Calculated properties

* BaAgAs (space group P63/mmc), uniaxial [0001] strain of +1.5%: TPSS strain energy per atom 0.966 meV atom⁻¹, tension-positive uniaxial stress 0.796 GPa
* MgSnO2 (space group P4mm): PBEsol+D3 cell volume per atom 16.3 Å³/atom
* ordered Nb0.5Ta0.5C (space group P4/mmm): TPSS cell volume per atom 11.3 Å³/atom
* Sr2PbRuO6 (space group P4/mmm): PBEsol computed E_g 0.00 eV
* ordered HgSe0.75Te0.25 (space group P3m1): PBEsol Voigt–Reuss–Hill shear modulus 13.34 GPa, Hill-averaged Young's modulus 36.63 GPa, elastic tensor component C11 66.61 GPa, elastic tensor component C12 42.47 GPa, elastic tensor component C13 33.78 GPa, elastic tensor component C33 78.67 GPa
* Ge2N2O (space group Cmc21), +2% isotropic strain within the (100) plane: PBE (remark: doubtful) harmonic mean of the directional hole effective masses 1.753 m_0, strain energy per atom 6.684 meV atom⁻¹
* MgZnO2 (space group R3m), +2.4% biaxial strain in the (0001) plane, other dimensions held: rigid-ion Morse (force field) strain energy per atom 12.59 meV atom⁻¹, mean in-plane stress σ_∥ (positive = tensile) 6.696 GPa
* La2Tl (space group P63/mmc): r2SCAN computed E_g 0.00 eV
* RuFeCTe (space group Pmn21): PBE density of states within about 0.2 eV of the Fermi energy 0.743 states/eV per atom, largest atomic spin magnetic moment 1.454 μ_B
* ordered Ti0.5Hf0.5SnO4 (space group P-1): PBEsol cell volume per atom 11.8 Å³/atom
* RbFeF4 (space group P4/mmm), +2% isotropic strain within the (001) plane: r2SCAN cell volume per atom 16.6 Å³/atom [expt.: unstrained RbFeF4 (Pbcm): volume = 15.10 Å³/atom (diffraction)]
* hcp Tl, +1% biaxial strain in (0001), no Poisson relaxation: PET-OMAD-S (machine-learned potential) (remark: without LO-TO splitting) ω_max(Γ) 77 cm^-1
* rhombohedral NaNbO3 (space group R3c): mBJ computed lowest direct bandgap 3.629 eV [expt.: NaNbO3 (Pbcm): smallest direct gap = 4.45 eV (295 K, spectroscopic ellipsometry)]
* Ag2Sc2TeSe3 (space group Fmm2): HSE06 computed lowest direct bandgap 2.127 eV
* Pb2Sn2TeSSe2 (space group P4/mmm), -0.75% biaxial strain in the (100) plane: r2SCAN+rVV10 strain energy per atom 1.023 meV atom⁻¹, mean in-plane stress σ_∥ (positive = tensile) -0.772 GPa
* zinc-blende InP (space group F-43m), +2% isotropic strain within the (001) plane: PBE (remark: without LO-TO splitting) ω_max(Γ) 277 cm^-1 [expt.: unstrained InP (zinc blende, F-43m): highest zone-centre phonon = 305 cm⁻¹ (single crystal, 300 K, Raman scattering)]
* TiTaNb2Ru4 (space group Amm2): PBE (remark: doubtful: it includes the strain energy of another functional's geometry) E_f -0.36 eV per atom
* TiNbRu2 (space group P4/mmm): PBEsol lowest zone-centre optic mode frequency (negative when imaginary) 143.5 cm^-1
* beta-quartz GeO2: r2SCAN (remark: doubtful) harmonic mean of the directional hole effective masses 3.517 m_0
* vacancy-ordered double perovskite Rb2HfCl6 (space group Fm-3m): r2SCAN computed E_g 4.57 eV
* TiWCo4 (space group F-43m): PBEsol density of states within about 0.2 eV of the Fermi energy 1.590 states/eV per atom, degree of spin polarisation around E_F -10.17 %, largest atomic spin magnetic moment 0.313 μ_B
* Ta4WTiC6 (space group C2/m), -1.2% isotropic strain within the (100) plane: PBE computed E_g 0.00 eV
* Sr2HfGeO6 (space group Fm-3m), constrained to the Sr2HfSnO6 lattice: r2SCAN average electron effective mass 0.36 m_0
* ordered MoS0.5Te1.5 (space group P-3m1): PET-OMAD-S (machine-learned potential) (remark: doubtful: it includes the strain energy of another functional's geometry) E_f -0.39 eV per atom
* MgZn2O3 (space group Cmc21), +2% isotropic strain within the (010) plane: PET-OMAD-S+D3(BJ) (machine-learned potential) strain energy per atom 5.131 meV atom⁻¹, mean in-plane stress σ_∥ (positive = tensile) 3.506 GPa
* WSSe, sheet: vdW-DF-C09 (remark: doubtful) ionization potential 5.49 eV
* GeBi2Sb2Te7 (space group P-3m1), -1.2% biaxial strain in the (0001) plane: rev-vdW-DF2 ε_⊥ (normal to the (0001) plane) 1.326 %
* NbPCl (space group P-6m2): PBEsol density of states within about 0.4 eV of the Fermi energy 0.648 states/eV per atom
* HgZnSiSe2S2 (space group P-4): PBEsol average electron effective mass 0.17 m_0
* VMoZn6 (space group P4/mmm), +1.6% isotropic strain within the (100) plane: PBEsol density of states within about 0.2 eV of the Fermi energy 0.316 states/eV per atom, strain energy per atom 3.757 meV atom⁻¹, mean in-plane stress σ_∥ (positive = tensile) 3.481 GPa
* Zr2GeSiO8 (space group I-4), -2% biaxial strain in the (001) plane: PBE cell volume per atom 10.2 Å³/atom
* ordered In0.5Ga0.5N (space group Cm), uniaxial [010] strain of +1%: PBE unit-cell edge length a 12.56 angstrom, b-axis lattice constant 3.420 angstrom, unit-cell parameter c 8.028 angstrom, crystal density 6.360 g cm⁻³, mean distance to the closest neighbouring atom 2.021 angstrom, distance from gallium to the closest atom in its first coordination shell 1.960 angstrom